compound & symmetry & measured & functional & atomic volume [A^3/atom] \\
\hline
hexagonal graphite (carbon) & - & volume 8.82 Å³/atom (diffraction) & LDA & 9 \\
trigonal Al$_{3}$InN$_{4}$ & P3m1 & - & RPBE & 12 \\
delta-tungsten mononitride & - & volume 10.23 Å³/atom (diffraction) & PET-OMat-S (machine-learned potential) & 10 \\
triclinic GePb$_{2}$SiC$_{3}$Sn & P1 & - & PET-OMAD-S (machine-learned potential) & 18 \\
Na5Cl3Br2 & C2/m & - & PBEsol & 24 \\
gamma-gallium selenide & R3m & GaSe (P63/mmc): volume 24.13 Å³/atom (diffraction) & PBEsol+D3(BJ) & 23 \\
B2 LuAu & - & volume 21.35 Å³/atom (diffraction) & r2SCAN & 22 \\
gallium arsenide & - & volume 22.59 Å³/atom (diffraction) & WC & 23 \\
rhombohedral CdHg$_{3}$STe$_{3}$ & R3m & - & PET-MAD-S 1.6 (machine-learned potential) & 33 \\
Zr$_{2}$CSn MAX phase & - & - & PET-OMAD-S (machine-learned potential) & 18 \\
rhombohedral Y$_{2}$Al$_{3}$In$_{3}$N$_{8}$ & R$\bar{3}$m & - & PW91 & 12 \\
cubic yttrium platinum bismuthide & F$\bar{4}$3m & - & PBEsol & 25 \\
Pt2Mo-type VNi$_{2}$ & Immm & volume 11.57 Å³/atom (diffraction) & PBEsol & 11 \\
YMn6Sn3SiGe2 & P-6m2 & - & PBE & 16 \\
monoclinic Hg$_{2}$AlIn$_{3}$Te$_{8}$ & C2 & - & PBEsol+D3 & 33 \\
ZrTi3GaAl3 & Pm & - & PBE & 17 \\
rhombohedral CoPtSi$_{4}$ & R$\bar{3}$m & - & r2SCAN+rVV10 & 14 \\
AuCuSn2 & P-3m1 & - & PET-OMat-S (machine-learned potential) & 22 \\
fcc Ca & Fm-3m & volume 43.63 Å³/atom (299 K, diffraction) & vdW-DF-cx & 40 \\
orthorhombic PbCaH$_{4}$ & Pmn2$_{1}$ & - & PET-OMAD-S (machine-learned potential) & 12 \\
Cs2TiBrI5 & I4mm & - & LDA & 37 \\
trigonal Al$_{3}$P$_{2}$As & P3m1 & - & PET-MAD-S 1.6 (machine-learned potential) & 21 \\
quartz (silica) & P3$_{2}$21 & volume 12.58 Å³/atom (diffraction) & PBEsol & 13 \\
orthorhombic HYO$_{2}$ & Pmn2$_{1}$ & - & MACE-MPA-0 (machine-learned potential) & 12 \\
cubic Al$_{3}$InAs$_{4}$ & P$\bar{4}$3m & - & GFN1-xTB (tight binding) & 23 \\
monoclinic SnSi$_{2}$O$_{6}$ & C2 & - & rigid-ion Morse (force field) & 15 \\
orthorhombic ZnCd$_{2}$S$_{3}$ & Cmc2$_{1}$ & - & Stillinger-Weber (force field) & 23 \\
rock-salt niobium carbide & Fm$\bar{3}$m & volume 11.16 Å³/atom (diffraction) & MACE-MPA-0 (machine-learned potential) & 11 \\
rhombohedral CoNiTiSnO$_{6}$ & R3 & - & MACE-MPA-0 (machine-learned potential) & 11 \\
trigonal InGaSb$_{2}$ & P3m1 & - & PBEsol & 32 \\
tetragonal V$_{10}$B$_{4}$PbSi & I422 & - & PET-OMAD-S (machine-learned potential) & 12 \\
CoIr & P4/mmm & - & PBEsol & 12 \\